Ti2Rh (Cmcm), neutral Ti vacancy (next to 4 Rh and 10 Ti), 36-atom cell, Ti-rich
functional: PET-OMat-S (machine-learned potential)
defect formation energy: 2.0 eV

Ti2Si3 (P6_3/mmc), Zr substituting for Ti, substituted fraction x = 1/16
functional: vdW-DF-C09
remark: doubtful: it includes the strain energy of another functional's geometry
substitution energy: -0.3 eV

A15 Ta3Sn, Bi substituting for Sn, doped with 25% bismuth
functional: r2SCAN
density of states within about 0.4 eV of the Fermi level: 0.848 states/eV per atom

Cu3AsS4 (I-42m), Pb substituting for As, 1 in 4
functional: PET-OMat-S (machine-learned potential)
substitution energy: -0.1 eV

LaHf2Ir2 (I4/mmm), (100) surface, 8.9 Å film
functional: r²SCAN+SOC
work function: 3.7 eV

(010)-oriented Sr2InReO6 surface (P2_1/c), 8.6 Å slab
functional: BLYP
remark: doubtful: it includes the strain energy of another functional's geometry
surface energy: 1.0 J/m2

Y5SiSe4 (I4/m)
functional: r2SCAN
density of states within about 0.4 eV of the Fermi level: 0.402 states/eV per atom

V2GaC (P6_3/mmc), Hg substituting for Ga, substituted fraction x = 1/8
functional: SCAN+rVV10
density of states within about 0.4 eV of the Fermi level: 0.579 states/eV per atom

La2Ni2Ga (Cmmm), neutral La vacancy, 30 atoms per supercell
functional: rev-vdW-DF2
density of states within about 0.4 eV of the Fermi level: 0.772 states/eV per atom

(001)-oriented orthorhombic Sb2O3 surface (Pccn), 8.1 Å slab
functional: r2SCAN
ionization energy: 5.7 eV

(010)-oriented RbTlAu2I4 surface (I222), 12.8 Å slab
functional: LDA
remark: doubtful: it includes the strain energy of another functional's geometry
surface energy: 0.1 J/m2

Sr2PdGa10 (I4/mmm), Ba substituting for Sr, substituted fraction x = 1/4
functional: r2SCAN
density of states within about 0.4 eV of the Fermi level: 0.273 states/eV per atom

In2Ga4P3As3 (P1)
functional: HSEsol
calculated widest gap near the Fermi level: 0.960 eV
calculated gap between filled and empty levels: 0.960 eV

(110)-oriented MgRhCuSn surface (F-43m), 8.9 Å slab
functional: vdW-DF-cx
calculated band gap: 0.0 eV

Zr2Br3ClI4 (P1)
functional: rev-vdW-DF2
energy of mixing from ZrBr2I2 and ZrCl2I2 in the C2/c structure: 0.679 meV/atom
hole mass (harmonic mean over directions): 0.673 m_e

Ba2RhPdGa (P4/nmm)
functional: vdW-DF-cx
density of states within about 0.4 eV of the Fermi level: 0.461 states/eV per atom

(100)-oriented MnPd2Ga surface (I4/mmm), 7.9 Å slab
functional: PBEsol
net moment: 1.1 μB/atom

V3Te2 (I4/mmm), neutral Te vacancy, 25 atoms per supercell
functional: LDA
density of states within about 0.4 eV of the Fermi level: 0.790 states/eV per atom

tetragonal LaVO4, Ga substituting for vanadium, substituted fraction x = 1/6
functional: HSE06
calculated widest gap near the Fermi level: 3.919 eV
calculated gap between filled and empty levels: 0.000 eV
net spin moment of the cell: 2 μB
largest spin moment on one atom: 0.438 μB
measured: undoped LaVO4 (monoclinic monazite, P21/c): band gap 3.4 eV (powder, 300 K, diffuse reflectance)

(10-10)-oriented Y6GaSb2 surface (P-62m), 7.1 Å slab
functional: SG4
remark: doubtful: it includes the strain energy of another functional's geometry
surface energy: 1.0 J/m2

PtSSe, ultrathin sheet
functional: MS0
remark: doubtful
ionization energy: 5.9 eV

Ta2NbIn2Se6 (R32)
functional: PBEsol
energy of formation: -0.8 eV/atom

MgSn3O4, ultrathin sheet
functional: r2SCAN
electron affinity: 2.6 eV

CdHgZnSe3 (P3m1), Cu substituting for Zn (site 1 of 2), substituted fraction x = 1/6
functional: LDA
remark: doubtful: the moment doesn't fit the electron count, so bands are partly filled on this k-mesh
net spin moment of the cell: 0.742 μB
largest spin moment on one atom: 0.205 μB